Simulation summary

crystal, symmetry, method, volume per atom [Å³ per atom], experiment
CdCsO4TiTl, I-4, PBEsol, 18.6, -
AgHg2GaS4, I-42m, r2SCAN, 23.8, -
titanium cobalt nickel germanide (Ti2Co3NiGe4), C222, PBEsol, 13.6, -
Sr2TaTiNi2As4, C222, r2SCAN, 20.5, -
Ge2SSe7SiSn, P1, revPBE0, 30.1, -
CrCo intermetallic, Pmma, PBEsol, 10.5, -
niobium vanadium molybdenum silicide (NbV3Mo2Si4), Amm2, HSE06, 13.7, -
HgTl2PbBr4, C2/m, PBEsol, 32.3, -
Ag2Ba2O2Se2Zn, I4/mmm, PBEsol, 19.3, -
alpha-YSF, P4/nmm, PET-OMAD-S (machine-learned potential), 15.7, YSF (P63/mmc): volume = 19.75 Å³/atom (diffraction)
Ag2GeTe3, Cmc21, HSE06, 31.5, -
Y8Ag2Ga intermetallic, C2/m, PBEsol, 26.6, -
barium molybdenum tungsten selenide (BaMoW2Se3), P21/m, r2SCAN, 22.8, -
sodium gold selenide (NaAuSe2), P21/c, MACE-MPA-0 (machine-learned potential), 25.6, volume = 23.74 Å³/atom (diffraction)
VPt6Pd, P4/mmm, PBEsol, 14.6, -
CaLaPTe, R3m, r2SCAN, 30.1, -